Simulation summary

Task: estimate the HSE06 hybrid DFT result for Ag2AlInS2Te2 [C2].
Answer: density 5.112 g/cm³, mean distance to the nearest neighbour 2.483 Å, lattice constant a 8.715 Å, lattice constant b 11.55 Å, lattice constant c 6.037 Å and β of the conventional cell 133.6 °

Q: What does r2SCAN meta-GGA give for Cd<sub>6</sub>Zn [No. 148] (remark: doubtful)?
A: The density of states within about 0.2 eV of the Fermi level is 0.300 states/eV per atom.

Q: What does mBEEF give for Cd<sub>3</sub>HgSe<sub>4</sub> [No. 25]?
A: The volume is 29.4 Å³ per atom.

Q: What does DFT (PBEsol) give for Ti<sub>6</sub>CuRhPt<sub>4</sub> [No. 47] (remark: doubtful: it relaxed to a cell whose proportions differ from the given one's by over 8%)?
A: The density of states within about 0.4 eV of the Fermi level is 1.026 states/eV per atom and the energy relative to the I4/mmm order is -0.252 meV/atom.

Task: estimate the r²SCAN+rVV10 result for Sn<sub>2</sub>GeSe<sub>6</sub> [No. 164].
Answer: calculated smallest direct gap 0.630 eV

Q: What does r2SCAN meta-GGA give for Ni<sub>2</sub>Mo<sub>3</sub>O<sub>8</sub> [No. 186] (-1% (0001) biaxial strain) (remark: doubtful: this method may have relaxed the cell to another structure than the given one)?
A: The lattice constant a is 5.697 Å, the lattice constant c is 10.23 Å, the density is 6.158 g/cm³, the mean distance to the nearest neighbour is 1.947 Å, the shortest distance from O to its first shell of neighbours is 1.849 Å and the longest distance from O to its first shell of neighbours is 2.148 Å.
Measurements on unstrained Ni2Mo3O8 (P63mc) find a = 5.747, c = 9.863 Å (15 K, neutron powder diffraction).

Task: estimate the DFT (PBEsol) result for Y<sub>3</sub>NbO<sub>7</sub> [No. 63] (+0.8% (001) biaxial strain) (remark: doubtful).
Answer: mean electron effective mass 1.71 electron masses

Q: What does SevenNet-0 (machine-learned potential) give for ScMnIr<sub>4</sub> [No. 216] (remark: not the ground state)?
A: The shear modulus (Hill average) is 53.04 GPa, the Young's modulus (Hill average) is 147.6 GPa, the elastic constant C11 is 263.4 GPa, the elastic constant C12 is 206.8 GPa, the elastic constant C44 is 80.60 GPa and the Poisson's ratio (Hill average) is 0.391.